Computed values

Crystal, Space group, System, Theory, Result, experiment
cubic PdHfBa2O6, Fm-3m, -, PBEsol, bulk modulus 171 GPa, -
orthorhombic SiS2, -, -1.5% axial strain in the [100] direction, HSE06+D3, volume 25.9 Å³ per atom, unstrained SiS2 (Ibam): volume 24.96 Å³/atom (diffraction)